Within MACE-MPA-0 (machine-learned potential), rhombohedral GaAlSrB₂O₇ (R3) (+3% biaxial strain in the (0001) plane) (remark: without LO-TO splitting) is found to have a top zone-centre optical mode of 1189 cm⁻¹.

rhombohedral AuNa₃Se₂ (R-3c) was studied in PBEsol (remark: without LO-TO splitting), where its top zone-centre optical mode equals 248 cm⁻¹.

Within MACE-MPA-0 (machine-learned potential), orthorhombic AuZnRbS₂ (Cmme) (remark: without LO-TO splitting) is found to have a top zone-centre optical mode of 325 cm⁻¹.

monoclinic GaIn₃N₂As₂ (Cm) was studied in r2SCAN (remark: without LO-TO splitting), where its top zone-centre optical mode equals 539 cm⁻¹.

Within r2SCAN, orthorhombic AlScSrTeSe₃ (Aem2) (remark: without LO-TO splitting) is found to have a top zone-centre optical mode of 391 cm⁻¹.

Within PET-OMat-S (machine-learned potential), LaAuS2 (P21/m) (remark: without LO-TO splitting) is found to have a top zone-centre optical mode of 374 cm⁻¹.

Within r2SCAN, trigonal In₂NP (P3m1) (at 0.5 GPa) (remark: without LO-TO splitting) is found to have a top zone-centre optical mode of 543 cm⁻¹.

Cs2PbCl2Br2 (I4/mmm) was studied in r2SCAN (remark: without LO-TO splitting), where its top zone-centre optical mode equals 136 cm⁻¹.

orthorhombic PtAu₂ (Immm) was studied in HISS (remark: without LO-TO splitting), where its top zone-centre optical mode equals 139 cm⁻¹.

Within r2SCAN, monoclinic In₂GeBr₂I₂ (C2/m) (on the lattice of In2SnBr2I2) (remark: without LO-TO splitting) is found to have a top zone-centre optical mode of 124 cm⁻¹.

TiMnRu2 (P4/mmm) was studied in r2SCAN (remark: without LO-TO splitting), where its top zone-centre optical mode equals 278 cm⁻¹.

Within PBEsol, monoclinic Ga₂Ag₂S₃Te (C2) (-3% biaxial strain in the (001) plane) (remark: without LO-TO splitting) is found to have a top zone-centre optical mode of 354 cm⁻¹.

Within PET-OMat-S (machine-learned potential), Au4AgSn3 (Pmm2) (-2% uniaxial strain along [001]) (remark: without LO-TO splitting) is found to have a top zone-centre optical mode of 165 cm⁻¹.

cubic InCu₄La (F-43m) (-2% biaxial strain in the (001) plane) was studied in r2SCAN (remark: without LO-TO splitting), where its top zone-centre optical mode equals 226 cm⁻¹.

BaHfP2O8 (P-3m1) was studied in r2SCAN (remark: without LO-TO splitting), where its top zone-centre optical mode equals 1212 cm⁻¹.

Within Stillinger-Weber (force field), trigonal Zn₃Cd₃SeTe₅ (P3m1) (+3% uniaxial strain along [0001]) (remark: without LO-TO splitting) is found to have a top zone-centre optical mode of 288 cm⁻¹.

Within PBEsol, Ba3SrTa2O9 (P-3m1) (remark: without LO-TO splitting) is found to have a top zone-centre optical mode of 828 cm⁻¹.

Within PBEsol, orthorhombic AlIn₃NSb₃ (Amm2) (remark: without LO-TO splitting) is found to have a top zone-centre optical mode of 441 cm⁻¹.

Within Hartree-Fock, γ-germanium nitride (Fd-3m) (+2% uniaxial strain along [001]) (remark: without LO-TO splitting) is found to have a top zone-centre optical mode of 970 cm⁻¹. When unstrained Ge3N4 (Fd-3m) is measured, the highest zone-centre phonon is 854 cm⁻¹ (polycrystal, Raman).

Within PET-OMat-S (machine-learned potential), trigonal CV₂ (P-3m1) (remark: without LO-TO splitting) is found to have a top zone-centre optical mode of 661 cm⁻¹.

tetragonal Al₂GaInP₄ (P-42m) was studied in r2SCAN (remark: without LO-TO splitting), where its top zone-centre optical mode equals 425 cm⁻¹.

Within PBEsol, Fr5CuO2Po (P4/mmm) (+1.5% uniaxial strain along [110], other dimensions held) (remark: without LO-TO splitting) is found to have a top zone-centre optical mode of 596 cm⁻¹.

K2RuClBr5 (I4mm) was studied in PET-OMat-S (machine-learned potential) (remark: without LO-TO splitting), where its top zone-centre optical mode equals 291 cm⁻¹.

Within WC, hexagonal LiAgNaSb (P6₃mc) (remark: without LO-TO splitting) is found to have a top zone-centre optical mode of 354 cm⁻¹.

Within PBEsol, V3Mo2 (R-3m) (at 12 GPa) (remark: without LO-TO splitting) is found to have a top zone-centre optical mode of 301 cm⁻¹.

Within r2SCAN, monoclinic Zn₅BeSSe₅ (Pm) (remark: without LO-TO splitting) is found to have a top zone-centre optical mode of 473 cm⁻¹.

SiGe2S6 (Fdd2) was studied in r2SCAN (remark: without LO-TO splitting), where its top zone-centre optical mode equals 545 cm⁻¹.

rhombohedral Zn₃Cd₂Se₄Te (R3m) was studied in SevenNet-0 (machine-learned potential) (remark: without LO-TO splitting), where its top zone-centre optical mode equals 206 cm⁻¹.

chalcopyrite silver gallium telluride (-2.25% uniaxial strain along [110], other dimensions held) was studied in PBEsol (remark: without LO-TO splitting), where its top zone-centre optical mode equals 208 cm⁻¹.

Within PBEsol, Ba2HfS2Se2 (I4/mmm) (+2.4% biaxial strain in the (001) plane) (remark: without LO-TO splitting) is found to have a top zone-centre optical mode of 307 cm⁻¹.

VIrSn (F-43m) was studied in PBEsol (remark: without LO-TO splitting), where its top zone-centre optical mode equals 205 cm⁻¹.

Within SevenNet-l3i5 (machine-learned potential), tetragonal AgScY (I4mm) (remark: without LO-TO splitting) is found to have a top zone-centre optical mode of 155 cm⁻¹.